At the revM06 level, C24H15F6O8AsS8 (space group No. 2) (remark: doubtful) shows a theoretical band gap of 1.22 eV.

At the hybrid DFT (HSE06) level, Cd3PbS2Te2 (space group No. 6) shows a theoretical band gap of 0.62 eV.

At the HSE06+D3 level, Sc2H2FBr3 (space group P3m1) (+6.75% shear strain between [11-20] and [0001]) shows a theoretical band gap of 4.00 eV.

According to PBE0, SrHfGe2O6 (space group No. 216) has a theoretical band gap of 4.45 eV.

At the hybrid DFT (HSE06) level, BaZrN2 (space group No. 122) shows a theoretical band gap of 3.17 eV. In the lab, BaZrN2 (P4/nmm) shows a band gap of 1.97 eV (polycrystal, optical absorption edge).

According to hybrid DFT (HSE06), BaSrSnS4 (space group No. 107) has a theoretical band gap of 1.18 eV.

According to DFT-LDA, Ti2Si (space group No. 140) (on the lattice of Ti2Ge) has a theoretical band gap of 0.00 eV.

At the HSEsol level, La2InO2 (space group I4/mmm) (+1.6% biaxial strain in the (001) plane, other dimensions held) shows a theoretical band gap of 0.00 eV.

According to LMBJ, NaBaHgBi (space group F-43m) (+1.5% biaxial strain in the (111) plane) has a theoretical band gap of 1.03 eV.

At the ωB97X level, Cs2LiCrH6 (space group No. 164) (spins alternating (10-11) planes) shows a theoretical band gap of 9.53 eV.

At the DFT (PBEsol) level, ordered Sn0.2Ge0.8Se (space group No. 12) (-1% uniaxial strain along [100]) shows a theoretical band gap of 0.00 eV.

At the HSEsol level, Ga2NSb (space group No. 156) (+1.5% shear strain between [1-100] and [0001]) shows a theoretical band gap of 0.00 eV.

According to hybrid DFT (HSE06), YInMn2O7 (space group No. 74) has a theoretical band gap of 2.93 eV.

According to TPSS, Pt3CuGe6 (space group No. 166) (+1% uniaxial strain along [0001]) has a theoretical band gap of 0.00 eV.

At the hybrid DFT (HSE06) level, ordered LaCuAl0.5In0.5Ga2 (space group No. 25) shows a theoretical band gap of 0.00 eV.

According to rVV10, Mo3Pt4Co (space group Cmm2) has a theoretical band gap of 0.00 eV.